Calculated properties

Formula  Symmetry  Theory  Remark  Result  measured
zirconium(IV) chloride  No. 13  revTPSS  it relaxed far from the starting structure  formation energy -1.8 eV per atom  formation enthalpy -982 kJ/mol, or -2.036 eV/atom (298 K)
Y5Pb3  No. 193  vdW-DF2  -  magnetic moment 0.0 μB per atom  -
hexagonal copper monosulfide  -  revTPSS  -  magnetic moment 0.0 μB per atom  -
K2CuNbS4  No. 70  DFT-LDA  -  volume 24 Å³ per atom  volume 26.50 Å³/atom (diffraction)
palmierite-type barium orthovanadate  -  revPBE  without LO-TO splitting  highest zone-center phonon 830 cm⁻¹  -
chalcopyrite cadmium tin arsenide  -  OFR2  -  isotropic shear modulus 24.8 GPa; isotropic Young's modulus 65.1 GPa; isotropic Poisson's ratio 0.314; elastic constant C11 79.7 GPa; elastic constant C12 47.7 GPa; elastic constant C13 48.0 GPa  Young's modulus 75.3 GPa
LBO (lithium triborate)  No. 33  DFT-LDA  -  formation energy -2.7 eV per atom  formation enthalpy -1113.7 kcal/mol for Li2B6O10 (polycrystal, 298 K, solution calorimetry)
C14 ScOs2  -  PBE0  -  lattice constant a 5.157 Å; lattice constant c 8.551 Å  a = 5.179, c = 8.484 Å (hexagonal Laves C14, MgZn2-type, 300 K, powder XRD)